Computed values

Crystal  Symmetry  System  Theory  Remark  Volume per atom [Å^3/atom]  expt.
orthorhombic Mn2FeCo intermetallic  Pmm2, orthorhombic  -  DFT (PBEsol)  doubtful  10.0  -
NiAs-type MgTe  -  -  revPBE  -  27.3  MgTe (P63mc): volume = 33.00 Å³/atom (diffraction)
orthorhombic ordered MoS1.5Se0.5  Pmn2_1, orthorhombic  -  rev-vdW-DF2  -  18.9  -
tetragonal Ga4NPAs2  I-4, tetragonal  +1% biaxial strain in the (001) plane  GFN1-xTB (tight binding)  -  20.5  -
monoclinic ordered SbAl0.5Ga0.5N2  Pm, monoclinic  -  DFT (PBE)  -  15.0  -
cubic ordered KTa0.5Nb0.5O3  Fm-3m, cubic  -  PBE+U  -  13.0  -
α-TiNBr  -  +1.5% biaxial strain in the (001) plane  DFT-LDA  -  17.3  unstrained TiNBr (Pmmn): volume = 18.26 Å³/atom (diffraction)
orthorhombic Lu4PdGe8 (lutetium palladium germanide)  Pmm2, orthorhombic  at 5 GPa  DFT (PBEsol)  -  18.1  -
monoclinic WAsI  Pm, monoclinic  -  vdW-DF-C09  -  22.8  -
rock-salt RbI  -  -  DFT (PBEsol)  -  48.5  volume = 49.21 Å³/atom (diffraction)
hexagonal diamond Sn  -  -  GFN1-xTB (tight binding)  -  34.5  Sn (I41/amd): volume = 27.06 Å³/atom (298 K, diffraction)
tetragonal Ti2CN  P4/mmm, tetragonal  -  DFT (PBE)  -  9.9  -
orthorhombic ordered GaAs0.5Sb0.5  Pmm2, orthorhombic  -2% biaxial strain in the (001) plane  DFT (PBE)  -  26.3  -
rhombohedral SrAg4As2 (strontium silver arsenide)  R-3m, rhombohedral  -  SevenNet-l3i5 (machine-learned potential)  -  21.6  -
trigonal ordered MgS0.5Se0.5  P3m1, trigonal  at 1 GPa  DFT (PBEsol)  -  24.3  -
CoNi3Ge2Si2  Pm  -1.5% uniaxial strain along [010]  DFT (PBEsol)  -  12.3  -
NaH2N  P42/ncm  -  optB88-vdW  -  9.5  NaH2N (Fddd): volume = 11.79 Å³/atom (diffraction)
rhombohedral ordered HgS0.5Te0.5  R-3m, rhombohedral  -  PET-OMat-S (machine-learned potential)  -  25.4  -
rhombohedral Ti2CO  R-3m, rhombohedral  +1% biaxial strain in the (11-20) plane  DFT (PBEsol)  -  9.9  -
tetragonal ZrNbCN  P4/mmm, tetragonal  -1.5% uniaxial strain along [001]  CHGNet 0.3.0 (machine-learned potential)  -  11.9  -
alpha-quartz SiO2  P3221  +3.6% biaxial strain in the (0001) plane  non-SCC DFTB (tight binding)  -  13.2  unstrained SiO2 (P3121): volume = 12.56 Å³/atom (diffraction)
C3Si  P-4m2  -1% biaxial strain in the (001) plane  rSCAN  -  7.8  -
InAlO3  P63/mmc  -  DFT (PBEsol)  -  10.9  -
NbSb2O6  Pbca  -  DFT (r2SCAN)  -  13.7  -
rock-salt GeSe  -  -  RPBE  -  23.4  GeSe (Pnma): volume = 22.57 Å³/atom (diffraction)
trigonal InAuSb2 (indium gold antimonide)  P3m1, trigonal  -  DFT (r2SCAN)  -  31.7  -
orthorhombic TiO2 (titanium oxide)  Pnma, orthorhombic  -1.5% biaxial strain in the (001) plane  PET-OMat-S (machine-learned potential)  -  16.9  unstrained TiO2 (P42/mnm): volume = 10.41 Å³/atom (diffraction)
Pt3Pd  Cmmm  -  CHGNet 0.3.0 (machine-learned potential)  -  15.6  -
orthorhombic AgHg2GaS4 (silver mercury gallium sulfide)  Pmn2_1, orthorhombic  -  SCAN  -  23.5  -
rhombohedral ordered Ga0.6Al0.4Sb  R3m, rhombohedral  -  PET-OMat-S+D3(BJ) (machine-learned potential)  -  28.9  -
monoclinic Ti7NiSi8 (titanium nickel silicide)  Pm, monoclinic  +1.2% biaxial strain in the (001) plane  DFT (r2SCAN)  -  14.6  -
monoclinic ordered Hf0.5Zr0.5Si2  P2/c, monoclinic  -  DFT (PBE)  -  16.4  -